First-principles data

Q: What does PET-MAD-S 1.6 (machine-learned potential) give for As₂Ga₃InSb₂ [P3m1, trigonal]?
A: The formation energy is -0.25 eV/atom.

Q: What does DFT-PBE give for C16 Zr2Ni [I4/mcm]?
A: The volume is 18.4 Å^3/atom.
In the lab, it shows a volume of 18.47 Å³/atom (diffraction).

Task: estimate the DFT (LDA) result for CN₇Si₆ [Pm, monoclinic] (widely separated impurity pair) (remark: doubtful: the moment doesn't fit the electron count, so bands are partly filled on this k-mesh).
Answer: total spin moment ms of the cell 1.845 μ_B and largest local magnetic moment (spin contribution) 0.337 μ_B

Task: estimate the DFT-PBE result for the (11-20) surface of LiSbZn [P6₃mc, hexagonal] (film thickness 4.3 Å).
Answer: calculated direct gap Eg,dir 0.972 eV

Q: What does DFT-PBEsol give for a neutral C vacancy in Zr2CN [R-3m] (28-atom cell)?
A: The mean outward displacement of first-shell atoms from the defect site is 0.093 Å and the largest displacement of a host atom is 0.095 Å.

Q: What does SevenNet-l3i5 (machine-learned potential) give for Ru substituting for Os in A15 Mo3Os [Pm-3n] (1 in 8)?
A: The ΔE_sub is 0.05 eV.

Q: What does HSE06@PBE give for the (111) surface of vacancy-ordered double perovskite Rb2TeCl6 [Fm-3m] (12.2 Å film)?
A: The calculated E_gap is 3.43 eV.
Measurements on bulk Rb2TeCl6 (Fm-3m) find an optical gap of 2.38 eV (300 K, diffuse reflectance).

Task: estimate the rVV10 result for a sheet of Bi₂GeTe₄ [R-3m, rhombohedral] (2-layer slab).
Answer: energy of cleavage 0.42 J m⁻²

Task: estimate the PBE+D3(BJ) result for a sheet of NbS2 [P-3m1] (1 layer).
Answer: formation energy -1.02 eV/atom

Q: What does DFT-PBEsol give for La replacing Th (La(Th)) in half-Heusler PtSnTh (site fraction 1/8)?
A: The calculated largest spacing between adjacent energy levels near the Fermi level is 0.667 eV and the calculated HOMO-LUMO gap is 0.000 eV.

Q: What does rev-vdW-DF2 give for a sheet of Ga2TeSe [P63mc] (2 layers)?
A: The directionally averaged hole effective mass (harmonic mean) is 0.205 m₀.

Q: What does DFT-PBEsol give for the (100) surface of GeSiTi [Fdd2, orthorhombic] (film thickness 6.2 Å)?
A: The DOS within ~0.2 eV of EF is 0.777 states/eV per atom.

Task: estimate the DFT-PBEsol result for the (110) surface of Nb (film thickness 18.5 Å).
Answer: DOS within ~0.2 eV of EF 1.353 states/eV per atom

Q: What does DFT-PBEsol give for the (11-20) surface of CGePb₂ [R3m, rhombohedral] (film thickness 4.0 Å)?
A: The average nearest-neighbor distance is 2.330 Å, the extent of the slab's atomic coordinates along the surface normal is 3.284 Å and the smallest interatomic separation is 2.187 Å.

Q: What does EAM (force field) give for CoAg [P4/nmm]?
A: The C44 is 69.66 GPa, the ν_VRH is 0.347, the speed of sound (longitudinal, polycrystalline) is 4.495 km/s, the transverse acoustic velocity vT in polycrystalline form is 2.173 km/s and the ΘD (elastic) is 300.1 K.

Q: What does PET-OMAD-S (machine-learned potential) give for Sb replacing Se (Sb(Se)) in S₂Se₂TaW [P-6m2, hexagonal] (site fraction 1/8) (remark: doubtful: it includes the strain energy of another functional's geometry)?
A: The ΔE_sub is 1.69 eV.

Task: estimate the DFT (r2SCAN) result for ilmenite NiO₃Ti.
Answer: magnetization M 0.40 μB per atom
As measured, it has a saturation moment per atom of 0.446 μB (in a saturating field, 1.5 K, pulsed-field magnetisation).

Task: estimate the DFT-PBEsol result for the (010) surface of PdPtSi₂ [P2₁/m, monoclinic] (film thickness 7.1 Å).
Answer: DOS within ~0.2 eV of EF 0.360 states/eV per atom

Q: What does DFT-PBEsol give for Pt replacing Ni (Pt(Ni)) in AlCo₂Ni [I4/mmm, tetragonal] (site fraction 1/8)?
A: The a-axis length is 3.542 Å, the unit-cell parameter c is 7.080 Å, the average distance from the impurity site to the 12 nearest atoms is 2.554 Å and the lattice volume change on a per-atom basis is 1.633 %.

Q: What does PBE0@PBE give for a sheet of S₃SeSn₂ [Pmc2₁, orthorhombic] (number of layers: 1) (remark: doubtful)?
A: The VBM depth below vacuum is 7.12 eV.

Task: estimate the DFT-PBEsol result for a neutral Zn-on-Zr antisite (Zn(Zr)) in C15 Zn₂Zr (24-atom supercell).
Answer: DOS within ~0.4 eV of EF 0.750 states/eV per atom

Q: What does DFT-PBE give for a sheet of HfZrS2Te2?
A: The calculated HOMO-LUMO gap is 0.000 eV and the calculated largest spacing between adjacent energy levels near the Fermi level is 0.264 eV.

Task: estimate the hybrid DFT (HSE06) result for wurtzite CdS (at a (0001) biaxial strain of -0.8%).
Answer: calculated largest spacing between adjacent energy levels near the Fermi level 2.143 eV and calculated HOMO-LUMO gap 2.143 eV
When unstrained CdS (hexagonal, P63mc) is measured, the band gap is 2.42 eV.

Q: What does DFT-PBE give for the (11-20) surface of Cl₃Cs₂I₃Pt [R3m, rhombohedral] (film thickness 12.1 Å)?
A: The average nearest-neighbor distance is 2.760 Å, the extent of the slab's atomic coordinates along the surface normal is 11.74 Å and the smallest interatomic separation is 2.389 Å.